According to PBE+U, InCu<sub>3</sub>O<sub>2</sub>(0001) [No. 166] (13.0 Å thick layer) has a calculated smallest valence-to-conduction band gap at the same k-point of 0.642 eV.
At the LDA level, the (10-10) surface of wurtzite MgSe [P63mc] (7.3 Å film) shows a calculated smallest valence-to-conduction band gap at the same k-point of 2.781 eV. As measured, bulk MgSe (zincblende, F-43m) has a band gap of 4.0 eV.
At the HSE06@PBE level, CdZnTe<sub>2</sub>(110) [No. 122] (4.5 Å thick layer) shows a calculated smallest valence-to-conduction band gap at the same k-point of 2.900 eV.
At the HSE06@PBE level, wurtzite InP(10-10) (3.6 Å thick layer) shows a calculated smallest valence-to-conduction band gap at the same k-point of 2.328 eV. Experiment gives InP (P63mc) a band gap of 1.42 eV (nanostructure, 300 K, photoluminescence).
At the HSE06@PBE level, HfSnS<sub>4</sub>(110) [No. 74] (5.1 Å thick layer) shows a calculated smallest valence-to-conduction band gap at the same k-point of 2.210 eV.
At the PBE+D3(BJ) level, a 2D sheet of ScSbSTe<sub>2</sub> [No. 8] (1-layer-thick film) shows a calculated smallest valence-to-conduction band gap at the same k-point of 0.499 eV.
At the r²SCAN level, Ba<sub>2</sub>PCl [No. 166] shows a calculated smallest valence-to-conduction band gap at the same k-point of 1.445 eV.
At the GGA-PBE level, zinc-blende HgTe(110) (11.8 Å thick layer) shows a calculated smallest valence-to-conduction band gap at the same k-point of 0.340 eV. In experiments on bulk HgTe (F-43m), the band gap is 0.0 eV (300 K).
At the HSE06@PBE level, CdZnS<sub>2</sub> [No. 160] shows a calculated smallest valence-to-conduction band gap at the same k-point of 2.371 eV.
According to PBE+rVV10L, FeSi-type RuGe (remark: doubtful: the gap is so narrow that the bands may be crossed or inverted) has a calculated smallest valence-to-conduction band gap at the same k-point of 0.237 eV. In the lab, it shows a band gap of 0.15 eV (B20 cubic, ceramic, electrical resistivity).
According to HSE06@PBE, a (10-10)-oriented film of GaN (film thickness ~11 Å) has a calculated smallest valence-to-conduction band gap at the same k-point of 2.668 eV.
At the HSE06@PBE level, a sheet of MoSeS [Pm] (1 layer) shows a calculated smallest valence-to-conduction band gap at the same k-point of 2.133 eV.